Cs2CrTiCl6 (space group P2/c)
functional: r2SCAN+U
max. atomic moment: 3.43 μB
saturation magnetisation μ_0M_s: 0.00 T
energy change from FM to the most stable non-FM ordering: -73 meV per magnetic atom

Mn5Sb2O12 (space group R-3)
functional: r2SCAN
max. atomic moment: 4.16 μB
saturation magnetisation μ_0M_s: 0.00 T
energy change from FM to the most stable non-FM ordering: -43 meV per magnetic atom

K2MoCl4 (space group P4/mmm)
functional: r2SCAN
max. atomic moment: 0.75 μB
saturation magnetisation μ_0M_s: 0.00 T
energy change from FM to the most stable non-FM ordering: -126 meV per magnetic atom

Mg(O2)2 (space group Pna21)
functional: r2SCAN+rVV10
max. atomic moment: 0.35 μB
saturation magnetisation μ_0M_s: 0.00 T
energy change from FM to the most stable non-FM ordering: -4.7 meV per magnetic atom

FrFeF3 (space group C2/c)
functional: r2SCAN+U
remark: the magnetic order is undecided
max. atomic moment: 3.44 μB
saturation magnetisation μ_0M_s: 0.48 T
energy change from FM to the most stable non-FM ordering: 0.0 meV per magnetic atom

LiO3 (space group Fdd2)
functional: r2SCAN
max. atomic moment: 0.31 μB
saturation magnetisation μ_0M_s: 0.28 T
energy change from FM to the most stable non-FM ordering: 5.3 meV per magnetic atom

LiLa2FeO6 (space group P21/c)
functional: PBE
max. atomic moment: 2.18 μB
saturation magnetisation μ_0M_s: 0.00 T
energy change from FM to the most stable non-FM ordering: -13 meV per magnetic atom

LiCu2O2 (space group Cmmm)
functional: r2SCAN
remark: the magnetic order is undecided
max. atomic moment: 0.09 μB
saturation magnetisation μ_0M_s: 0.05 T
magnitude of the spin polarisation of the Fermi-level density of states: 37 %
energy change from FM to the most stable non-FM ordering: 1 meV per magnetic atom
measured: LiCu2O2 (orthorhombic, Pnma): ordered moment 0.85 μB (for Cu, NMR and neutron diffraction)

GdGaAl (space group P-6m2)
functional: r2SCAN
max. atomic moment: 7.20 μB
saturation magnetisation μ_0M_s: 0.00 T
magnitude of the spin polarisation of the Fermi-level density of states: 0.0 %
energy change from FM to the most stable non-FM ordering: -13.5 meV per magnetic atom

Mn15AlO24 (space group R-3)
functional: r2SCAN+U
max. atomic moment: 3.41 μB
saturation magnetisation μ_0M_s: 1.67 T
energy change from FM to the most stable non-FM ordering: 13 meV per magnetic atom

YNi12 (space group I4/mmm)
functional: r2SCAN
max. atomic moment: 0.74 μB
saturation magnetisation μ_0M_s: 0.54 T
magnitude of the spin polarisation of the Fermi-level density of states: 77 %
energy change from FM to the most stable non-FM ordering: 44 meV per magnetic atom

K2TcCl6 (space group Fm-3m)
functional: r2SCAN
max. atomic moment: 2.07 μB
saturation magnetisation μ_0M_s: 0.00 T
energy change from FM to the most stable non-FM ordering: -10 meV per magnetic atom